When barium calcium tungsten oxide (BaCaW₂O₈) (I4̄, No. 82) is calculated with PET-MAD-S 1.6 (machine-learned potential), the average volume per atom is 15 A^3/atom.

When θ-TaN (P-6m2) (+1% biaxial strain in the (0001) plane, other dimensions held) is calculated with CHGNet 0.3.0 (machine-learned potential), the lowest optical phonon frequency at Γ (imaginary shown as negative) is 365.0 cm⁻¹.

When vanadium ruthenium oxide (VRuO₄) (Cmmm, No. 65) is calculated with CHGNet 0.3.0 (machine-learned potential) (remark: doubtful: it relaxed to a cell whose proportions differ from the given one's by over 8%), the average volume per atom is 11 A^3/atom.

When cadmium mercury telluride (CdHg₂Te₃) (C2, No. 5) is calculated with PBE+D4 (remark: doubtful), the effective mass of electrons is 0.35 m_0.

We ran PET-OMat-S (machine-learned potential) on chromium molybdenum oxide (Cr₃MoO₁₂) (P4mm, No. 99) and found that its average volume per atom is 15 A^3/atom.

Measurements on unstrained LiAlO2 (P41212) find a volume of 10.52 Å³/atom (diffraction). When layered alpha-LiAlO₂ ((0001) biaxial strain, ε = +2.4%) is calculated with rSCAN, the average volume per atom is 8 A^3/atom.

When NiAs-type MoN is calculated with DFT-PBE, the density of states N(E) averaged over approximately EF ± 0.2 eV is 0.808 states/eV per atom.

We ran DFT-PBE on cadmium mercury zinc telluride (Cd₃Hg₂Zn₂Te₇) (R3m, No. 160) ((0001) biaxial strain, ε = +1.5%) and found that its (0001) out-of-plane strain is -1.049 %.

When HgZnSSe (P3m1) (+0.8% biaxial strain in the (0001) plane) is calculated with DFT (LDA), the strain energy is 0.965 meV atom⁻¹ and the average in-plane stress (tensile positive) is 0.830 GPa.

We ran DFT-PBEsol on Bi2RuFeO6 (R3) (-2% biaxial strain in the (0001) plane) (remark: doubtful: the average over energy may be far from the value at the Fermi level itself, and can even change the other way) and found that its density of states N(E) averaged over approximately EF ± 0.2 eV is 0.667 states/eV per atom.

We ran HSE06@PBE on Ca₂NCl (R3̄m, No. 166) (-3% [0001] uniaxial strain, lateral dimensions fixed) and found that its calculated band gap is 3.6 eV.

When La₂Cr₇Ni intermetallic (I4₁md, No. 109) is calculated with DFT-PBE, the cell length a is 5.682 Å and the unit-cell edge length c is 20.49 Å.

When PtCu₄Al₂ intermetallic (R3m, No. 160) (-0.8% [0001] uniaxial strain) is calculated with PET-OMAD-S (machine-learned potential), the average volume per atom is 13 A^3/atom.

We ran DFT-PBE on 4H hexagonal Ag and found that its density of states N(E) averaged over approximately EF ± 0.2 eV is 0.272 states/eV per atom and its Fermi velocity averaged over the Fermi surface is 13.59 10⁵ m/s.

When hafnium zirconium oxide (HfZrO₄) (Cmmm, No. 65) is calculated with DFT (LDA), the average volume per atom is 12 A^3/atom.

When indium tantalum selenide (InTaSe₄) (Cmmm, No. 65) (in the BiTaSe₄ lattice) is calculated with DFT-PBE, the density of states N(E) averaged over approximately EF ± 0.2 eV is 0.265 states/eV per atom.

When indium scandium aluminum nitride (InScAl₂N₄) (P4̄2m, No. 111) (in the InGaAl₂N₄ lattice) is calculated with DFT-PBEsol, the mean nearest-neighbour distance is 1.932 Å and the average distance from the Sc site to its 4 nearest neighbors is 2.037 Å.

When Ba2BiTaO6 (P4/mmm) is calculated with DFT-PBE, the formation enthalpy is -2.4 eV per atom.

We ran LDA (VWN)+U on vanadium tin sulfide (VSnS₄) (P3m1, No. 156) (magnetic ordering: ferromagnetic) and found that its magnetic moment per atom is 0.2 Bohr magnetons per atom.

Measurements on GaAs (cubic, F-43m) find a bulk modulus of 75 GPa. We ran DFT-PBEsol on wurtzite GaAs (P63mc) and found that its compression modulus is 69 GPa.

We ran DFT-PBEsol on scandium indium nitride (ScInN₂) (P4/mmm, No. 123) (at 3 GPa) and found that its calculated minimum vertical band gap is 0.764 eV.

In experiments on unstrained Cu3Au (Pm-3m), the bulk modulus is 152 GPa. We ran DFT-PBEsol on L12 Cu₃Au (in the Co₃Au lattice) and found that its compression modulus is 229 GPa.

When Ru₉Rh intermetallic (P6̄m2, No. 187) ((0001) biaxial strain, ε = +2.4%) is calculated with PET-OMat-S (machine-learned potential), the strain energy is 26.92 meV atom⁻¹ and the average in-plane stress (tensile positive) is 12.04 GPa.

We ran DFT (LDA) on ScHO₂ (Cmc2₁, No. 36) (remark: doubtful) and found that its reciprocal of the direction-averaged inverse hole effective mass is 1.095 m_0.

We ran DFT-PBEsol on Cd3HgSeSTe2 (P3m1) and found that its cell length a is 4.410 Å, its unit-cell edge length c is 14.45 Å, its crystallographic density Dx is 6.168 g cm⁻³ and its mean nearest-neighbour distance is 2.650 Å.

When lithium niobium oxide (LiNbO₃) (C2/m, No. 12) ((001) biaxial strain, ε = -0.5%) is calculated with DFT-PBE, the effective mass of electrons is 1.36 m_0.

We ran DFT-PBE on molybdenum manganese oxide (MoMnO₄) (Cmmm, No. 65) and found that its density of states N(E) averaged over approximately EF ± 0.2 eV is 0.610 states/eV per atom, its DOS spin polarization near EF is -13.22 % and its largest local magnetic moment (spin contribution) is 2.756 μB.

We ran PET-OMat-S (machine-learned potential) on cadmium copper oxide (CdCu₃O₄) (Pm, No. 6) and found that its compression modulus is 96 GPa.

When Nb2CAl (P63/mmc) is measured, the band gap is 0 eV (a metal, no gap). When Nb₂CAl (R3̄m, No. 166) is calculated with LAK, the calculated band gap is 0.0 eV.

When yttrium niobium oxide (YNbO₄) (Cmmm, No. 65) is calculated with LAK, the formation enthalpy is -3.4 eV per atom.

We ran PET-OMat-S+D3(BJ) (machine-learned potential) on HgZnSTe (Pmm2) (+1.6% biaxial strain in the (001) plane, other dimensions held) and found that its lowest optical phonon frequency at Γ (imaginary shown as negative) is 30.75 cm⁻¹.

When TiSiC2 (P3m1) (-0.5% biaxial strain in the (11-20) plane) is calculated with DFT-PBEsol, the (112̄0) out-of-plane strain is 0.362 %.